DFT results

According to LDA, 1T-SnSe2 (remark: without LO-TO splitting) has a maximum zone-center phonon frequency (no LO-TO splitting) of 242 cm^-1.

At the B3LYP level, ordered Mg0.5Zn0.5Cl2 [Cmmm] shows a theoretical minimum direct band gap of 5.057 eV.

At the PET-OMat-S (machine-learned potential) level, Mn3SnO [P-4m2] (remark: doubtful: it relaxed to a cell whose proportions differ from the given one's by over 8%) shows an atomic volume of 17.4 A^3/atom.

Experimentally, unstrained NaFeO2 (Pna21) has a volume of 13.60 Å³/atom (diffraction). According to PET-OMat-S (machine-learned potential), NaFeO2 [C2/m] (-0.75% biaxial strain in the (001) plane) has an atomic volume of 10.9 A^3/atom.

According to GGA-PBEsol, PbSnSi [P3m1] (in the SnGeSi lattice) has a mean nearest-neighbour distance of 2.703 Å and an avg. NN distance at the Pb site (4 neighbors) of 2.836 Å.

At the MACE-MPA-0 (machine-learned potential) level, Hf3CN2 [I4/mmm] (remark: without LO-TO splitting) shows a maximum zone-center phonon frequency (no LO-TO splitting) of 513 cm^-1.

According to PBE+U, Ti4Mn2Ag3O13 [C2/m] has a largest atomic spin magnetic moment of 3.560 μ_B.

At the r²SCAN level, Hf2GeSiO8 [I-4m2] shows a hole effective mass (harmonic mean over directions) of 2.618 m_0.

As measured, Cs3Sb (Fm-3m) has a band gap of 1.6 eV (DO3). According to GW (G₀W₀@PBEsol), cubic Cs3Sb [Fm-3m] has a theoretical E_gap of 1.26 eV.

Experiment gives unstrained GaP0.5As0.5 (alloy, F-43m) a band gap of 2.05 eV. According to rSCAN, ordered GaP0.5As0.5 [P-4m2] (in the In2PAs lattice) has a theoretical E_gap of 0.00 eV.

According to revTPSS, rock-salt CdTe [Fm-3m] has an average DOS within approximately ±0.2 eV of the Fermi level of 0.391 states/eV per atom and an average Fermi velocity of 5.323 10⁵ m/s.

According to GLLB-SC, TiSi2GeO8 [P-1] (at 4 gigapascals) has a hole effective mass (harmonic mean over directions) of 1.783 m_0.